When Y2Sc2InN5 in R3m (-1.5% uniaxial strain along [0001]) is calculated with DFT (PBEsol), the average volume per atom is 12.6 Å3/atom.

When VPtSSe₃ in P3m1, No. 156 is calculated with PBE+D3(BJ), the average volume per atom is 19.4 Å3/atom.

When Hg4S3Se in P3m1 is calculated with SCAN, the average volume per atom is 26.6 Å3/atom.

Measurements on Cu2NiSn (Fm-3m) at ambient pressure find a volume of 13.26 Å³/atom (diffraction). When Cu2NiSn in F-43m (at 15 GPa) is calculated with PET-OMat-S (machine-learned potential), the average volume per atom is 12.6 Å3/atom.

When SrPt₂As₂ in P4/nmm, No. 129 is calculated with PET-OMat-S (machine-learned potential), the average volume per atom is 20.5 Å3/atom.

We ran rSCAN on In₂GaAsSb₂ in P3m1, No. 156 and found that its average volume per atom is 30.9 Å3/atom.

We ran DFT (PBE) on CoAgCu₄ in Pm, No. 6 and found that its average volume per atom is 12.8 Å3/atom.

When Pb₃In₂O₅F₂ in I4/mmm, No. 139 is calculated with SevenNet-l3i5 (machine-learned potential), the average volume per atom is 16.5 Å3/atom.

In the lab, Co (Fm-3m) shows a volume of 11.17 Å³/atom (diffraction). When beta-Co (spin polarisation off) is calculated with DFT-LDA, the average volume per atom is 9.6 Å3/atom.

We ran vdW-DF-cx on ordered Hf₀.₂₅Zr₀.₇₅Si in Pm, No. 6 and found that its average volume per atom is 17.4 Å3/atom.

We ran rVV10 on ordered AlAs₀.₅Sb₀.₅ in R3m, No. 160 and found that its average volume per atom is 27.3 Å3/atom.

When ordered Hf₀.₇₅Zr₀.₂₅O₂ in P-42m, No. 111 (-3.6% isotropic strain within the (001) plane) is calculated with DFT-LDA, the average volume per atom is 10.1 Å3/atom.

When Rb₂InVF₆ in P-1, No. 2 is calculated with PBE+U, the average volume per atom is 19.2 Å3/atom.

When Ru₂PtNiAl₄ in R-3m, No. 166 is calculated with DFT (PBEsol), the average volume per atom is 13.1 Å3/atom.

When GeHfO4 (I41/a) is measured, the volume is 10.34 Å³/atom (diffraction). When GeHfO4 in F-43m is calculated with DFT-LDA, the average volume per atom is 24.7 Å3/atom.

We ran DFT (PBEsol) on ordered Ge₀.₅Si₀.₅O₂ in C222₁, No. 20 (+1% [001] uniaxial strain) and found that its average volume per atom is 14.8 Å3/atom.

When TiCo₆Ge₆ in P6/mmm, No. 191 is calculated with DFT (PBEsol), the average volume per atom is 12.5 Å3/atom.

We ran MACE-MPA-0 (machine-learned potential) on Ag₂In₂SnSb in P-4m2, No. 115 and found that its average volume per atom is 26.2 Å3/atom.

We ran DFT (PBE) on ordered In₀.₅Ga₀.₂₅Al₀.₂₅N in Pm, No. 6 and found that its average volume per atom is 13.5 Å3/atom.

We ran r2SCAN meta-GGA on ordered Sc₀.₂₅In₀.₅Ga₀.₂₅N in P3m1, No. 156 and found that its average volume per atom is 14.3 Å3/atom.

We ran DFT (PBEsol) on orthorhombic MgGeN₂ in Pna2₁, No. 33 and found that its average volume per atom is 11.8 Å3/atom.

We ran DFT (PBE) on Ni4GeS8 in F-43m and found that its average volume per atom is 17.6 Å3/atom.

We ran DFT (PBE) on Y₃ScCu₄ in Im-3m, No. 229 and found that its average volume per atom is 20.2 Å3/atom.

We ran DFT (PBEsol) on GeSi2 in P-3m1 (+3.6% biaxial strain in the (0001) plane) and found that its average volume per atom is 22.1 Å3/atom.